Calculated properties

| Formula | Symmetry | Case | Functional | Remark | Result | measured |
|---|---|---|---|---|---|---|
| SnSe2 (tin selenide) | - | 2D sheet | DFT (LDA) | - | average nearest-neighbor distance 2.685 angstrom; thickness between the outermost atoms 3.156 angstrom; a-axis length 3.763 angstrom; mean distance between the tin site and the 8 closest atoms 2.955 angstrom | - |
| K4ZnP2 (potassium zinc phosphide) | R-3m, no. 166 | under biaxial strain of +1% in the (0001) plane | HSE06@PBE | - | theoretical lowest direct band-gap energy E_dir 1.720 eV | - |
| TaVSe5 (tantalum vanadium selenide) | C2/m, no. 12 | - | DFT-PBE | - | formation enthalpy -0.4 eV atom⁻¹ | - |
| ordered CdS0.5Te0.5 | R-3m, no. 166 | - | DFT-PBE | - | formation enthalpy -0.3 eV atom⁻¹ | - |
| Ir-Rh compound IrRh | P4/mmm, no. 123 | - | DFT-PBE | - | electronic DOS in a window of about ±0.2 eV centered on the Fermi energy 1.187 states/eV per atom; average Fermi velocity 5.829 10⁵ m/s | - |
| Zn2Cr2Ti2O9 (zinc chromium titanium oxide) | P-3c1, no. 165 | - | PBE+U | - | net magnetic moment μ 0.0 μ_B/atom | - |
| cubic perovskite CsPbF3 | - | uniaxial strain ε = +1% along [111] | DFT-PBE | - | V/N 23 Å³ per atom | unstrained CsPbF3 (Pm-3m): volume 21.77 Å³/atom (diffraction) |
| Pt2Ni6GeSi7 | Pm, no. 6 | 10 GPa | DFT-PBEsol | - | electronic DOS in a window of about ±0.4 eV centered on the Fermi energy 0.282 states/eV per atom | - |
| YSiGeNbSe8 | I-4m2, no. 119 | - | DFT (LDA) | - | ρ 5.149 g/cm³; average nearest-neighbor distance 2.382 angstrom; a-axis length 8.659 angstrom; cell parameter along the c axis 7.865 angstrom; average Se-site bond length (first coordination sphere) 2.311 angstrom | - |
| K2SnCl6 | Fm-3m | +2.4% uniaxial strain along [110], other dimensions held | PET-MAD-S 1.6 (machine-learned potential) | - | elastic strain energy 1.312 meV atom⁻¹; uniaxial stress (+ tensile, − compressive) 0.595 GPa | - |
| VSeO4 | P21/c, no. 14 | - | DFT-r2SCAN | - | net magnetic moment μ 0.2 μ_B/atom | - |
| InCu7O4 (indium copper oxide) | C2/m, no. 12 | - | DFT (LDA) | - | theoretical bandgap energy 0.5 eV | - |
| ordered Ge0.25Si0.75O2 | C2, no. 5 | uniaxial strain ε = -0.5% along [010] | HSE06@PBE | - | theoretical bandgap energy 6.7 eV | - |
| Rb2ZnCuCl6 (rubidium zinc copper chloride) | P-3m1, no. 164 | - | DFT-PBEsol | - | V/N 24 Å³ per atom | - |
| PtPd2NiSi4 (platinum palladium nickel silicide) | Pm, no. 6 | - | SevenNet-0 (machine-learned potential) | without LO-TO splitting | highest phonon wavenumber at q = 0 (without LO–TO splitting) 341 1/cm | - |
| TaNb | Pm-3m | at 4 GPa | vdW-DF-cx | - | electronic DOS in a window of about ±0.2 eV centered on the Fermi energy 1.432 states/eV per atom; average Fermi velocity 5.645 10⁵ m/s | - |